Calculated properties

With r²SCAN, we obtain for ilmenite-type ZnSnO3 ((0001) plane strained biaxially by +3%) a static dielectric constant of 16.2.
Calculations on In4BiSb3S12 (space group Pm) with r²SCAN yield a static dielectric constant of 25.9.
With PBEsol, we obtain for Ba2GaNbO6 (space group Fm-3m) (+3% biaxial strain in the (111) plane, other dimensions held) a static dielectric constant of 66.1.
With PBEsol, we obtain for Rb2Li2ThO4 (space group C2/m) ((010) biaxial strain, ε∥ = +2.25%, ε⊥ = 0) a static dielectric constant of 15.8.
Calculations on Ca2MgAsSb (space group Cmc21) (under 6 GPa pressure) with r²SCAN (remark: doubtful) yield a static dielectric constant of 13.9.
Calculations on BaAs2B2O7 (space group R32) with PBEsol yield a static dielectric constant of 11.0.
Calculations on Cd2Zn3S3Se2 (space group Imm2) ((010) plane strained biaxially by +2%) with PBEsol (remark: doubtful) yield a static dielectric constant of 10.5.
With r²SCAN, we obtain for Sr2Al2Si2P3N3 (space group P1) a static dielectric constant of 13.7.
Calculations on CaCdAsH (space group P63mc) ([11-20] axis strained by +1.5%, remaining dimensions unchanged) with r²SCAN yield a static dielectric constant of 16.4.
Calculations on GaAl2N3 (space group Imm2) with r²SCAN+D3(BJ) yield a static dielectric constant of 8.5.
Measurements on GeO2 (P42/mnm) find a static permittivity of 14.5 (single crystal, in the basal plane, infrared reflectance). Calculations on rutile GeO2 (space group P42/mnm) with PBEsol yield a static dielectric constant of 13.9.
With PBEsol, we obtain for Pb2F2ClBr (space group P4mm) a static dielectric constant of 40.8.